Computed values

Co3Fe (space group Pm-3m); DFT (PBE); lattice constant a: 3.553 Å; density: 8.616 g/cm³; mean distance to the nearest neighbour: 2.512 Å
InVC2 (space group P3m1), P3m1 order with 50% unlike pairs; SevenNet-l3i5 (machine-learned potential) (remark: doubtful: a label or description may not fit the structure that was computed); energy relative to the P3m1 order with 20% unlike pairs: 86.48 meV/atom
SnSi2Ge3 (space group P3m1), -1% uniaxial strain along [0001]; GFN1-xTB (tight binding) (remark: without LO-TO splitting); highest zone-center phonon frequency: 356 cm⁻¹
Hf2CN (space group R-3m), +1.5% uniaxial strain along [0001]; DFT (PBEsol); volume: 11.9 Å³ per atom
hcp Cu (space group P63/mmc), +1.2% biaxial strain in the (11-20) plane; WC (remark: doubtful); energy relative to the unstrained cell: 2.612 meV/atom
β-BiI; PBE+D3(BJ); shortest distance from Bi to another atom: 3.039 Å
CuMnAs (space group Pmm2); DFT (r2SCAN); calculated band gap: 0.00 eV
B2Te5 (space group I4/m); r²SCAN+D4; volume: 26.6 Å³ per atom
ZrFe6Ge6 (space group P6/mmm), spins alternating (0001) planes; DFT (PBE); density of states within about 0.4 eV of the Fermi level: 0.748 states/eV per atom; largest spin moment on one atom: 2.029 μB; energy relative to the ferromagnetic start: -36.88 meV per Fe atom [measured: ZrFe6Ge6 (P6/mmm): ordered moment = 1.96 μB (for Fe, 2 K, powder neutron diffraction)]
NbO2 (space group Fm-3m), at 6 GPa; WC; density of states within about 0.2 eV of the Fermi level: 1.123 states/eV per atom; mean Fermi velocity: 1.963 10⁵ m/s
Sn2GeC (space group P-4m2), +1% biaxial strain in the (001) plane; DFT (r2SCAN); energy relative to the unstrained cell: 1.723 meV/atom; mean in-plane stress, positive in tension: 1.350 GPa
Sn2Hg3Se4Te (space group I4mm); DFT-LDA; formation energy: -0.24 eV per atom
Cs3BrI2 (space group C2/m), at 6 GPa; DFT (PBEsol) (remark: doubtful); hole mass (harmonic mean over directions): 0.694 m_e
A-La2O3, -3% biaxial strain in the (0001) plane; DFT (r2SCAN); lowest optical phonon at the zone centre (negative if imaginary): 101.3 cm⁻¹; mean electronic relative permittivity: 4.432; long-wavelength refractive index (mean over directions): 2.105; birefringence (extraordinary less ordinary index): -0.059 [measured: unstrained La2O3 (P-3m1): electronic permittivity = 4 (refractive index squared), refractive index = 2]
bcc Li; optB88-vdW; bulk modulus: 14 GPa [measured: bulk modulus = 11.1 GPa (polycrystal, 295 K, ultrasonic pulse-echo)]
β-Si3N4 (space group P63/m), -0.5% biaxial strain in the (0001) plane; HSE06@PBE; calculated band gap: 5.70 eV [measured: unstrained Si3N4 (amorphous): band gap = 5.0 eV (298 K)]
ordered Si0.5Ge0.25Sn0.25 (space group P3m1), -2.25% uniaxial strain along [1-100], other dimensions held; DFT (PBEsol); mean distance to the nearest neighbour: 2.432 Å; shortest distance from Si to its first shell of neighbours: 2.390 Å; longest distance from Si to its first shell of neighbours: 2.586 Å
Ru (space group Fm-3m); SevenNet-l3i5 (machine-learned potential); bulk modulus: 318 GPa [measured: Ru (P63/mmc): bulk modulus = 320.8 GPa (300 K)]
Fe3NiB4 (space group Cm); r²SCAN+rVV10 (remark: doubtful: it includes the strain energy of another functional's geometry); formation energy: -0.23 eV per atom
Er3Mn8B6 (space group Fmmm); DFT (PBE); formation energy: -0.35 eV per atom
Co3O2F4 (space group Pmn21); DFT (PBE) (remark: not the ground state); largest spin moment on one atom: 2.527 μB
Ba2SnTiO6 (space group Fm-3m); PBE0; calculated smallest direct gap: 5.049 eV
GaSe, 2D sheet, +1.5% uniaxial strain along a shortest lattice vector; DFT (r2SCAN); ionization potential: 6.02 eV
MgCdZnO3 (space group P3m1), -3% biaxial strain in the (0001) plane, other dimensions held; DFT (PBE); calculated band gap: 1.34 eV
TiSSe, 2D sheet; DFT (PBE) (remark: doubtful); work function: 5.47 eV
NbWS3Te (space group P3m1), -1% biaxial strain in the (0001) plane; PBE+D3(BJ); strain normal to the (0001) plane: 0.606 %
CdIn2Se4 (space group I-42m); DFT (PBE); lattice constant a: 5.890 Å; lattice constant c: 12.16 Å; density: 5.179 g/cm³; mean distance to the nearest neighbour: 2.651 Å; shortest distance from In to its first shell of neighbours: 2.643 Å; longest distance from In to its first shell of neighbours: 2.643 Å [measured: CdIn2Se4 (P-42m): density = 5.54 g/cm³ (direct experimental density, not x-ray)]
AsSbSeTe2, sheet; DFT (PBE); lowest optical phonon at the zone centre (negative if imaginary): 32.60 cm⁻¹
WVN2 (space group C2/c); DFT (PBEsol); volume: 9.2 Å³ per atom
Li2W2O7 (space group P-1); optB88-vdW (remark: doubtful); hole mass (harmonic mean over directions): 4.700 m_e
Tm4Tb2Ni2Ga (space group Immm); DFT (PBE); lattice constant a: 9.168 Å; lattice constant b: 9.495 Å; lattice constant c: 9.867 Å
As2Se3, 2D sheet, +2.4% uniaxial strain along a shortest lattice vector; WC; ionization potential: 5.25 eV